r²SCAN+rVV10 gives SrCu3O4 [P4/mmm] a formation energy of -1.3 eV per atom.

r²SCANh gives PbLaO2Cl [I4mm] a formation energy of -2.6 eV per atom.

r²SCAN+rVV10 predicts that Ru2Sb [Fm-3m] has a formation energy of 0.4 eV per atom.

evGW0 from PBE gives Li2MgGeO4 [C2221] a least direct gap by evGW0 of 7.27 eV. In the lab, Li2MgGeO4 (orthorhombic Pmn2_1, Pmn21) shows a band gap of 5.47 eV (powder, 300 K, diffuse reflectance spectroscopy).

an independent-particle absorption spectrum (PBE, shifted to HSE06's gap) gives Ra3Dy4O9 [R32] (gap: HSE06, wavelength: 589, thickness: 500) (remark: 4f levels left out) a calculated height of the onset of absorption above the band gap of 0.17 eV, a spread of the onset of absorption between polarisations of 0.27 eV, an absorption coefficient at 589 nm of 0.00 per μm, a limiting solar efficiency of a film 500 nm thick of 0.0 %, a refractive index at 589 nm of 2.05 and a birefringence at 589 nm of 0.057.

r²SCAN+U, with Eu²⁺ and U = 5 eV gives EuBe3O4 [P-62c] a band gap with the 4f electrons by r2SCAN+U of 2.54 eV.

r2SCAN predicts that Mn(NH2)2 [C2/m] has a formation energy of -0.4 eV per atom.

PBE gives Gd2MgMnO6 [P21/c] a net magnetic moment of 0.0 μB per atom.

r²SCAN+rVV10 predicts that ReCl4 (rhenium tetrachloride) [I4/mmm] has a largest atomic moment of 1.52 μB, a magnetisation of 0.00 T, a size of the spin polarisation at Fermi level of 0.0 % and a lead of parallel spins over the best other order of -37.5 meV per magnetic atom.

HSE06 gives CsTlHfO3 [I4mm] a calculated least direct gap of 3.68 eV and a density of 6.75 g/cm³.

r²SCAN+rVV10 predicts that Na2(OH)2·3H2O [Cm] has a formation energy of -1.2 eV per atom.

HSE06 predicts that rhombohedral bismuth selenide has a calculated band gap of 0.9 eV. Experimentally, Bi2Se3 (R-3m) has a band gap of 0.3 eV (quintuple-layer structure, ARPES).

r2SCAN predicts that HfIrBe [Pnma] has a volume of 14 Å³ per atom.

r²SCAN+U predicts that Cr(SO4)F [I-4] has a formation energy of -2.0 eV per atom.

PBE force theorem, Monte Carlo predicts that rhombohedral lanthanum cobalt manganite (transition: Curie) has a Curie temperature by the force theorem of 247 K. Experiment gives La2CoMnO6 (double perovskite, P21/c) a Curie temperature of 230 K.

r2SCAN predicts that FeGaF6 [R-3] has a bulk modulus of 34 GPa.